| crystal | symmetry | case | experiment | method | remark | computed band gap [eV] |
|---|---|---|---|---|---|---|
| ordered In0.5Al0.5P | P-4m2 | +1% biaxial strain in the (001) plane | In0.5Al0.5P (zincblende random alloy, F-43m): smallest direct gap 2.6 eV (film, low-temperature optical absorption) | HSE06@PBE | - | 2.15 |
| MnP-type NiGe | - | -1.2% biaxial strain in the (001) plane | - | DFT-PBEsol | - | 0.00 |
| cesium rubidium hafnium fluoride CsRbHfF6 | P3m1 | +1% uniaxial strain along [11-20] | - | HSE06@PBE | - | 9.20 |
| lanthanum tantalum oxide LaTaO4 | P-4m2 | - | - | DFT-PBEsol | - | 1.97 |
| LiSbSe2 | - | sheet, +1% biaxial strain in its plane | - | HSE06+D3(BJ) | doubtful: the gap is so narrow that the bands may be crossed or inverted | 0.14 |
| Zn3PAs | Pmm2 | on the lattice of Zn3PSb | - | DFT-PBEsol | - | 0.00 |
| rhombohedral BaTiO3 | - | +2% biaxial strain in the (0001) plane | unstrained BaTiO3 (tetragonal perovskite): band gap 3.2 eV (approximate value) | GLLB-SC | - | 4.54 |
| wurtzite AlSb | P63mc | -3% biaxial strain in the (0001) plane | unstrained AlSb (phase not stated): band gap 1.6 eV (indirect, conduction minimum near X) | GW (G₀W₀@PBEsol) | - | 1.39 |
| SnGe2C | P3m1 | - | - | rev-vdW-DF2 | - | 0.00 |
| titanium molybdenum nitride TiMoN2 | P-3m1 | - | - | DFT-PBEsol | - | 0.00 |
| hexagonal NiSe | - | +2% biaxial strain in the (11-20) plane, other dimensions held | - | DFT (LDA) | - | 0.00 |
| rock-salt ZrB | Fm-3m | - | band gap 0 eV (cubic, a metal, no gap) | DFT-PBE | - | 0.00 |
| ordered GeS0.5Se0.5 | - | isolated sheet, +2% biaxial strain in its plane | - | DFT-PBE | doubtful: it relaxed to a cell whose proportions differ from the given one's by over 8% | 1.64 |
| InGa3Al2P2As4 | P1 | P1 order with 50% unlike pairs | - | DFT-PBEsol | - | 0.99 |
| lanthanum iron silicide LaFeSi | P4/nmm | at 10 GPa | - | DFT-PBEsol | - | 0.00 |
| FeSbTe4 | P2/m | +1.8% shear strain between [010] and [001] | - | DFT (LDA) | - | 0.00 |
| magnesium cadmium zinc sulfide MgCdZn2S4 | P3m1 | +1.5% uniaxial strain along [11-20] | - | PBE0@PBE | - | 3.28 |
| tin oxide SnO | Fm-3m | - | SnO (P4/nmm): band gap 0.7 eV | vdW-DF-cx | - | 0.00 |
| Ni2PdCuSn4 | P2/m | - | - | DFT-PBEsol | - | 0.00 |
| InAlBN3 | P3m1 | - | - | HSE06@PBE | - | 1.98 |
| t-HfO2 | - | -2.4% uniaxial strain along [001] | unstrained HfO2 (phase not stated): band gap 5.68 eV (approximate value) | DFT (LDA) | - | 4.21 |
| Fe5CoPtNi intermetallic | P4/mmm | - | - | DFT-PBE | - | 0.00 |
| ordered Sc0.8In0.2N | R-3m | - | - | DFT-PBEsol | - | 0.38 |
| ordered Zr0.5Ti0.5N | P-6m2 | started as P3m1 | - | SCAN | - | 0.00 |